First-principles data

## W2Ti2C3 (R-3m, rhombohedral)
GGA-PBEsol results
volume per atom: 11.3 Å^3/atom

## Ga4PAsSb2 (Amm2)
TM results
remark: doubtful: the cell isn't fully relaxed
volume per atom: 24.6 Å^3/atom

## VTa2HfO8 (C222, orthorhombic)
GGA-PBEsol results
volume per atom: 12.8 Å^3/atom

## BiLa4S7 (P-4m2, tetragonal), at p = 4 GPa
GGA-PBEsol results
volume per atom: 22.0 Å^3/atom

## PdFeP (P4/nmm, tetragonal)
PET-OMat-S (machine-learned potential) results
volume per atom: 12.9 Å^3/atom

## Hf4ZrSe8Te2 (P3m1)
rev-vdW-DF2 results
volume per atom: 25.9 Å^3/atom

## CaPt2Au4 (I4/mmm), -2.4% uniaxial strain along [110]
r²SCAN results
volume per atom: 18.4 Å^3/atom

## MgCa3 (Cmcm, orthorhombic), +0.75% [001] uniaxial strain
MEAM (force field) results
volume per atom: 37.2 Å^3/atom

## andalusite (Al2SiO5), at p = 8 GPa
rigid-ion Morse (force field) results
volume per atom: 10.0 Å^3/atom
lab value: Al2SiO5 (Pnnm) at ambient pressure: volume = 10.71 Å³/atom (295 K, diffraction)

## In5GaN3As3 (P3m1), at 20 GPa
MACE-MPA-0 (machine-learned potential) results
volume per atom: 15.2 Å^3/atom

## La4Ir3Si (Pmm2), at 3 GPa
r²SCAN results
volume per atom: 23.8 Å^3/atom

## CdAu2SiS2Se2 (Fmm2, orthorhombic)
HSE results
volume per atom: 23.5 Å^3/atom

## silica (Ia-3d, cubic), +1.5% (111) biaxial strain
GGA-PBEsol results
volume per atom: 17.6 Å^3/atom
lab value: unstrained SiO2 (P3221): volume = 12.57 Å³/atom (diffraction)

## cobalt distannide (I4/mcm, tetragonal), -1.5% [001] uniaxial strain
optB88-vdW results
volume per atom: 18.9 Å^3/atom
lab value: unstrained CoSn2 (I4/mcm): volume = 18.42 Å³/atom (diffraction)

## VCs2I5Br (I4mm, tetragonal)
GGA-PBEsol results
remark: doubtful: it relaxed to a cell whose proportions differ from the given one's by over 8%
volume per atom: 38.4 Å^3/atom

## MgCdHg2Se4 (Amm2)
r²SCAN results
volume per atom: 28.6 Å^3/atom

## SnFeLaPbO6 (Pc, monoclinic)
HSE results
remark: not the ground state
volume per atom: 12.8 Å^3/atom

## Cu2Mg2CsAs3 (Pmmm, orthorhombic)
SevenNet-l3i5 (machine-learned potential) results
volume per atom: 23.9 Å^3/atom

## CoPt2Ni5 (I4/mmm), -0.75% uniaxial strain along [001]
PET-OMat-S (machine-learned potential) results
volume per atom: 12.1 Å^3/atom

## chalcopyrite silver gallium sulfide (I-42d, tetragonal), +1% [100] uniaxial strain
GGA-PBEsol results
volume per atom: 21.0 Å^3/atom
lab value: unstrained AgGaS2 (I-42d): volume = 21.15 Å³/atom (diffraction)

## Ga7N2P2As3 (Cm)
r²SCAN results
volume per atom: 18.2 Å^3/atom

## W2MoGe (Ama2, orthorhombic)
PET-OMat-S (machine-learned potential) results
volume per atom: 15.5 Å^3/atom

## PoBiBr (P3m1, trigonal), +3% [11-20] uniaxial strain
r2SCAN+rVV10 results
volume per atom: 36.1 Å^3/atom

## InAg3Se2 (R32, rhombohedral)
GGA-PBEsol results
volume per atom: 21.2 Å^3/atom

## In3BP4 (Imm2, orthorhombic), +2.4% (001) biaxial strain
GFN1-xTB (tight binding) results
volume per atom: 24.3 Å^3/atom

## CaSc2O4 (Pnma)
rigid-ion Morse (force field) results
volume per atom: 11.8 Å^3/atom
lab value: volume = 12.20 Å³/atom (diffraction)

## NbTa3O10 (Cm, monoclinic)
r²SCAN results
volume per atom: 13.9 Å^3/atom

## Ir3MoSc4 (I4/mmm, tetragonal)
MS1 results
remark: doubtful
volume per atom: 17.1 Å^3/atom

## luzonite (Cu3AsS4), at p = 4.5 GPa
PET-MAD-S 1.6 (machine-learned potential) results
volume per atom: 17.3 Å^3/atom
lab value: Cu3AsS4 (Pmn21) at ambient pressure: volume = 18.37 Å³/atom (diffraction)

## CoPd4Mg5 (P4/mmm, tetragonal)
GGA-PBEsol results
volume per atom: 15.1 Å^3/atom

## Hg3MnSe4 (P-43m, cubic)
N12 results
volume per atom: 27.8 Å^3/atom

## SnHfS3Te (P3m1, trigonal)
vdW-DF3-opt2 results
volume per atom: 24.8 Å^3/atom